[r2SCAN, from the optical spectrum] KRu2Ge2 (Fddd): ωp,intra = 2.52 eV
[rev-vdW-DF2] La2SnBr2 (R-3m, #166): crystal density = 5.22 g/cc, energy above the convex hull of competing phases = 38 meV per atom
[GGA-PBEsol] KMo3S3 (P6_3/m, #176), wavelength: 633, thickness: 10: minimum ħω_p over polarizations = 0.04 eV, width of the transparency window above the lowest plasmon = 0.98 eV, reflectivity at 633 nm = 37 %, plasmonic quality factor −ε1/ε2 at 633 nm = 0.00, L* value = 71, redness (a*) = -3
[GGA-PBE] InTaSe2 (R-3m): total magnetic moment per atom = 0.00 μB/atom
[r2SCAN+rVV10] Ti2CdC MAX phase: atomic volume = 14.8 Å³ per atom
[r2SCAN meta-GGA] Ga3Nb3Si2O13 (P-62m, #189): ΔHf = -2.42 eV atom⁻¹
[HSE06 hybrid DFT] AlSnSbO6 (P312, #149): ΔHf = -1.95 eV atom⁻¹
[HSE06 hybrid DFT] CsCu2I3 (Cmcm, #63): calculated bandgap energy = 3.21 eV
[r2SCAN meta-GGA] ZrBeAs (P4/nmm, #129): atomic volume = 15.6 Å³ per atom
[r2SCAN+rVV10] BeBrCl (Cmmm): total magnetic moment per atom = 0.00 μB/atom
[HSE06 hybrid DFT] PbBiO2I (I4mm, #107): calculated bandgap energy = 2.63 eV; vs measured: PbBiO2I (alloy, I4/mmm): band gap = 2.39 eV (optical absorption edge)
[r2SCAN meta-GGA] Ti2W5Co (P4/mmm, #123): atomic volume = 15.3 Å³ per atom